Simulation summary

Calculations on In2GaAs2P in Cm with PET-OMAD-S (machine-learned potential) yield a shear modulus (Hill average) of 29.63 GPa, a Young's modulus (Hill average) of 76.35 GPa, a Poisson's ratio (Hill average) of 0.288, a Vickers hardness (empirical estimate) of 4.474 GPa, a longitudinal speed of sound in a polycrystal of 4.360 km/s and a transverse speed of sound in a polycrystal of 2.377 km/s.
With HISS, we obtain for Pb₉GdLa₂ in P3̄m1 a calculated band gap of 0.0 eV.
Calculations on BiTlMg in F4̄3m with HSE06 yield a formation energy of -0.2 eV/atom.
Calculations on AlWTi₂ in P4/mmm with PBEsol yield an elastic Debye temperature of 415.3 K.
Calculations on ordered BiSe₀.₅S₀.₅ in R3m with GAM yield a density of states within about 0.2 eV of the Fermi level of 0.457 states/eV per atom and a mean Fermi velocity of 5.448 10⁵ m/s.
Calculations on Ga₃PAsSb in Imm2 with PET-OMat-S (machine-learned potential) yield an elastic Debye temperature of 303.8 K.
With PBEsol, we obtain for MoSrF₆ in C2/m (ε_biax = -0.75% in the (100) plane) a longest distance from F to its first shell of neighbours of 1.964 Å and a strain normal to the (100) plane of 2.494 %.
When unstrained CuInO2 (3-layer polytype, R-3m) is measured, the highest zone-centre phonon is 678 cm⁻¹ (powder, Raman). With WC, we obtain for 3R-copper indium oxide (+1.2% shear, axes [0001] and [11̄00]) (remark: without LO-TO splitting) a highest zone-center phonon frequency of 652 cm-1.
Measurements on InP (P63mc) find a band gap of 1.42 eV (nanostructure, 300 K, photoluminescence). With PBEsol, we obtain for wurtzite InP in P63mc (-0.75% uniaxial strain along [1-100]) a calculated smallest direct gap of 0.610 eV.
In the lab, unstrained TlPF6 (Pa-3) shows a volume of 15.64 Å³/atom (diffraction). Calculations on TlPF6 in R-3m (+1.6% biaxial strain in the (0001) plane) with LDA yield a volume of 14 Å³/atom.
With rSCAN, we obtain for YAlH6 in R-3m (remark: doubtful: it includes the strain energy of another functional's geometry) a formation energy of -0.2 eV/atom.
When PtCo (P4/mmm) is measured, the volume is 13.34 Å³/atom (diffraction). With r²SCAN, we obtain for L10 PtCo a volume of 13 Å³/atom.
With HSE06, we obtain for AgZn₃Mg₂Sr₂Si₄ in Cm a calculated band gap of 0.0 eV.
Calculations on AuS₂I in C222₁ with PET-OMat-S+D3(BJ) (machine-learned potential) (remark: without LO-TO splitting) yield a highest zone-center phonon frequency of 610 cm-1.
With HISS, we obtain for Cu₃Ti₅ in P4̄m2 a density of states within about 0.2 eV of the Fermi level of 0.459 states/eV per atom, a spin polarisation near the Fermi level of 20.03 % and a largest spin moment on one atom of 1.290 μB.
With r²SCAN+rVV10, we obtain for NiLaSi in I4₁md a density of states within about 0.2 eV of the Fermi level of 0.740 states/eV per atom.
Calculations on Lu₂Ba₃O₆ in I4/mmm with HSE06 yield a calculated smallest direct gap of 3.869 eV and a hole mass (harmonic mean over directions) of 1.522 m_e.
Calculations on Pt₂ZnBaO₆ in Amm2 with TASK yield a mean electron effective mass of 1.21 m_e.
With HISS, we obtain for TiTa₂Si₃C₆ in P3m1 (+2.4% shear, axes [0001] and [112̄0]) a calculated band gap of 0.0 eV.
With r²SCAN, we obtain for Ti₂BN in Cmcm (+1.5% shear, axes [100] and [010]) a density of states within about 0.2 eV of the Fermi level of 0.349 states/eV per atom, an energy relative to the unstrained cell of 0.984 meV/atom and a shear stress of 2.159 GPa.
Calculations on Zr2MoMg in P4/mmm with SCAN yield a volume of 20 Å³/atom.
With r²SCAN, we obtain for Pd₃PtSr₂ in R3̄m (ε_biax = -1.6% in the (101̄0) plane) a lattice constant c of 13.33 Å, a density of 9.646 g/cm³, a mean distance to the nearest neighbour of 2.884 Å, a shortest distance from Sr to its first shell of neighbours of 3.177 Å, a longest distance from Sr to its first shell of neighbours of 3.405 Å and a strain normal to the (10-10) plane of 1.622 %.
With PET-OMAD-S (machine-learned potential), we obtain for AlTa₈ in I4/mmm (ε_biax = +0.5% in the (001) plane) (remark: without LO-TO splitting) a highest zone-center phonon frequency of 307 cm-1.
With vdW-DF2, we obtain for ZnLaSi in I4̄m2 a formation energy of -0.5 eV/atom.